Task: estimate the r²SCAN with independent particles and HSE06's gap result for calcio-olivine (Ca<sub>2</sub>O<sub>4</sub>Si) (gap: HSE06, wavelength: 589, thickness: 500).
Answer: spread of the onset of absorption between polarisations 0.52 eV, absorption coefficient at 589 nm 0.00 per μm, limiting solar efficiency of a film 500 nm thick 0.0 %, electronic permittivity by independent particles 2.73 and Abbe number 61.4

Q: What does r²SCAN+rVV10 give for Mg<sub>2</sub>ScSn [P4/mmm]?
A: The formation energy is -0.42 eV/atom.

Q: What does r2SCAN meta-GGA give for As<sub>2</sub>PtSr<sub>2</sub> [Immm]?
A: The density is 6.93 g/cm³, the energy above competing phases is 31 meV/atom, the cohesive energy is 4.19 eV/atom and the states at Fermi level is 0.02 per eV per atom.

Q: What does HSE06 hybrid DFT give for O<sub>3</sub>Sn<sub>2</sub> [R-3]?
A: The theoretical least direct gap is 3.48 eV.

Q: What does r2SCAN meta-GGA give for Cu<sub>2</sub>SSe<sub>2</sub>Sn [Cc]?
A: The density is 5.45 g/cm³, the energy above competing phases is 31 meV/atom and the cohesive energy is 3.53 eV/atom.

Task: estimate the r2SCAN meta-GGA result for layered perovskite O<sub>4</sub>Sr<sub>2</sub>V.
Answer: bulk modulus 148 GPa
When it is measured, the bulk modulus is 135 GPa (powder, Vinet fit).

Task: estimate the r²SCAN+rVV10 result for the (112) face of HgTm<sub>2</sub> [Pnma].
Answer: surface energy 1.50 J/m2

Q: What does Boltzmann equation in r²SCAN give for N<sub>2</sub>TeTh<sub>2</sub> [I4/mmm]?
A: The share of the lattice thermal conductivity that is tunnelling between modes at 300 K by the Boltzmann equation in r2SCAN is 1.01 %, the ratio of the best direction's lattice thermal conductivity to the worst's at 300 K by the Boltzmann equation in r2SCAN is 5.05, the lattice thermal conductivity in its worst direction at 300 K by the Boltzmann equation in r2SCAN is 2.87 W/(m K), the mean width of the phonons, as a share of their frequency, at 300 K by the Boltzmann equation in r2SCAN is 0.94 % and the mean lattice thermal conductivity in r2SCAN at 300 K is 10.61 W/(m K).

Q: What does r²SCAN+rVV10 give for the (10-10) face of wurtzite InSb [P6<sub>3</sub>mc]?
A: The surface energy is 0.48 J/m2.

Q: What does r²SCAN with the coupling to phonons give for B<sub>2</sub>OsSc [Pnma]?
A: The Sommerfeld coefficient γ in r2SCAN is 4.82 mJ/(mol K²).

Q: What does r²SCAN+rVV10 give for Hg<sub>2</sub>SiTe<sub>4</sub> [I-4]?
A: The density is 6.96 g/cm³, the energy above competing phases is -20 meV/atom and the cohesive energy is 2.48 eV/atom.

Task: estimate the r2SCAN meta-GGA result for CuRh<sub>3</sub> [R-3m] (spin-orbit: if heavy).
Answer: logarithmic mean energy of the phonons that couple 20.1 meV, London penetration depth without defects in r2SCAN, with any correction for spin-orbit coupling 32 nm, coherence length without defects in r2SCAN, with any correction for spin-orbit coupling 991 nm and product of λ and the phonons' mean square energy in r2SCAN, with any correction for spin-orbit coupling 187 meV²

Q: What does r²SCAN+rVV10 give for CoCsP [P4/nmm]?
A: The density is 4.32 g/cm³, the energy above competing phases is -4 meV/atom, the cohesive energy is 3.60 eV/atom and the states at Fermi level is 0.45 per eV per atom.

Task: estimate the r2SCAN meta-GGA result for Ti3PbO [Cmcm].
Answer: volume 15.6 Å³/atom

Q: What does r²SCAN, from the optical spectrum give for Bi<sub>4</sub>CaTi<sub>3</sub> [Fmmm]?
A: The plasma energy of the free electrons is 2.44 eV.

Task: estimate the Meep, on r²SCAN result for Hg<sub>12</sub>K [Im-3].
Answer: wire-grid extinction ratio at 248 nm 12.4 dB and wire-grid transmittance at 248 nm 40 %